Within OFR2, Ca2AgIn in P4/mmm (remark: doubtful) is found to have a mean Fermi velocity of 4.869 10⁵ m/s. Within DFT-PBEsol, Hf₂MoPd in P4/mmm (remark: without LO-TO splitting) is found to have a highest zone-center phonon of 204 cm⁻¹. Within MACE-MPA-0 (machine-learned potential), MgCdS₂ in P3m1 is found to have a volume of 25 Å³ per atom. CsNaIn₂Si₂ in P4mm was studied in DFT-PBEsol, where its volume equals 30 Å³ per atom. FrLi₃S₂ in P-3m1 was studied in SCAN+rVV10, where its formation energy equals -1.2 eV per atom. Within DFT-HSE06, LaCu₂AsP in I4mm is found to have a computed band gap of 0.0 eV. CdCu₃O₄ in R3m was studied in DFT-PBEsol, where its density of states within about 0.2 eV of the Fermi level equals 0.939 states/eV per atom. Within PET-OMAD-S (machine-learned potential), BeCu₂GeTe₄ in I-42m is found to have an elastic constant C44 of 35.82 GPa, a Poisson's ratio (Hill average) of 0.308, a longitudinal speed of sound in a polycrystal of 3.890 km/s, a transverse speed of sound in a polycrystal of 2.049 km/s and an elastic Debye temperature of 232.4 K. Within SCAN, Sr2PtAu in P4/mmm is found to have a volume of 26 Å³ per atom. Within DFT-r2SCAN, Mg₂Ag₆B in Fm-3m (in the Mg₂Pt₆B lattice) is found to have a mean distance to the nearest neighbour of 2.267 Å and a mean distance from the Ag site to its first shell of neighbours of 2.098 Å. Mg₃N₂ in P6₃/mmc was studied in DFT-r2SCAN, where its volume equals 13 Å³ per atom. Within DFT-PBEsol, In7P4Sb3 in R3m (remark: without LO-TO splitting) is found to have a highest zone-center phonon of 310 cm⁻¹. Within DFT-HSE06, Cd₅S₄Se in Cm (+4.5% [010] uniaxial strain) is found to have a computed smallest direct gap of 1.821 eV, an energy relative to the unstrained cell of 8.124 meV/atom and a uniaxial stress, positive in tension of 2.218 GPa. Sr2SeI2 in P-3m1 was studied in DFT (LDA), where its volume equals 36 Å³ per atom. Within PET-MAD-S 1.6 (machine-learned potential), Nb₃Si₂ in P4/mbm is found to have a formation energy of -0.7 eV per atom. Mg5ZnS2Te4 in P3m1 (+2.4% biaxial strain in the (0001) plane, other dimensions held) was studied in DFT-HSE06, where its lowest optical phonon at the zone centre (negative if imaginary) equals 26.35 cm⁻¹. Within DFT (LDA), Zr2WN3 in Immm (remark: doubtful: it includes the strain energy of another functional's geometry) is found to have a formation energy of -1.8 eV per atom. GaNbO₄ in P2/c was studied in DFT-PBEsol, where its bulk modulus equals 204 GPa. C₂GeSi₇ in Imm2 was studied in DFT-PBEsol, where its bulk modulus equals 117 GPa. Within DFT-PBEsol, HfSe in P-6m2 is found to have a volume of 19 Å³ per atom. Within DFT-r2SCAN, RbAgH2I4 in I222 (remark: without LO-TO splitting) is found to have a highest zone-center phonon of 700 cm⁻¹. Within DFT-r2SCAN, rock-salt BaO in Fm-3m (shear strain of +1.5% between the [001] and [110] directions) (remark: without LO-TO splitting) is found to have a highest zone-center phonon of 105 cm⁻¹. Experiment gives unstrained BaO (Fm-3m) a highest zone-centre phonon of 146 cm⁻¹ (infrared TO mode). Hg₄Be₃Se₂Te₅ in R3m was studied in DFT-PBEsol, where its elastic constant C44 equals 17.92 GPa, its Poisson's ratio (Hill average) equals 0.339, its longitudinal speed of sound in a polycrystal equals 3.207 km/s, its transverse speed of sound in a polycrystal equals 1.582 km/s and its elastic Debye temperature equals 175.5 K. LaPtP in P-6m2 was studied in DFT-r2SCAN (remark: without LO-TO splitting), where its highest zone-center phonon equals 249 cm⁻¹.